Computed values

HSE06 run on Ga3P2As (space group C2/m) finished: calculated widest gap in the density of states around EF = 1.193 eV, calculated E_gap (HOMO-LUMO) = 1.193 eV
PBEsol run on matlockite-type BaFBr (space group P4/nmm), Cl substituting for Br, 1 in 8 finished: calculated widest gap in the density of states around EF = 4.750 eV, calculated E_gap (HOMO-LUMO) = 4.750 eV [measured: undoped BaFBr (P4/nmm): band gap 8.3 eV (excitation spectrum threshold)]
TASK run on ordered Mg0.5Cd0.25Zn0.25Se (space group Cm) finished: calculated widest gap in the density of states around EF = 3.267 eV, calculated E_gap (HOMO-LUMO) = 3.267 eV
r2SCAN50 run on NaGeCl3 (space group R3c), neutral vacancy on the germanium sublattice (VGe), 30-site supercell (remark: doubtful) finished: calculated widest gap in the density of states around EF = 5.099 eV
HSE06 run on Al6C3N2 (space group R-3m) (remark: doubtful) finished: calculated widest gap in the density of states around EF = 0.440 eV
HISS run on Ga6Se5S, sheet finished: calculated widest gap in the density of states around EF = 3.323 eV, calculated E_gap (HOMO-LUMO) = 3.323 eV
r²SCAN run on Ba2V3O9 (space group P21), substitutional lanthanum on the barium site (La(Ba)) (10-fold site), 1 of 4 replaced finished: calculated widest gap in the density of states around EF = 1.726 eV
HSE06 run on LiMgBN2 (space group I-4m2), neutral vacancy on the magnesium sublattice (VMg), 45-site supercell finished: calculated widest gap in the density of states around EF = 3.217 eV, calculated E_gap (HOMO-LUMO) = 0.000 eV, total magnetization of the cell = 2 μ_B, max. atomic spin moment ms = 0.169 μ_B
PBEsol run on Tl2InBiBr6 (space group R3), substitutional cadmium on the thallium site (CdTl) (site 2 of 2), 1 of 8 replaced (remark: doubtful: the moment doesn't fit the electron count, so bands are partly filled on this k-mesh) finished: calculated widest gap in the density of states around EF = 0.978 eV, calculated E_gap (HOMO-LUMO) = 0.000 eV
PBEsol run on La3Y2LuO9 (space group P3m1), substitutional nitrogen on the oxygen site (NO) (next to 2 La, 1 Lu and 1 Y), 3.7% N-doped (remark: doubtful) finished: calculated widest gap in the density of states around EF = 0.787 eV
HSE06 run on Mg6NiO8 (space group Fm-3m), neutral Ni-on-Mg antisite, 30-atom cell (remark: doubtful) finished: calculated widest gap in the density of states around EF = 2.541 eV
PBEsol run on rhombohedral LaGaO3 (space group R-3c), Eu substituting for La, 12.5% Eu finished: calculated widest gap in the density of states around EF = 3.506 eV, calculated E_gap (HOMO-LUMO) = 0.000 eV [measured: undoped LaGaO3 (orthorhombic perovskite, Pnma): band gap 4.4 eV]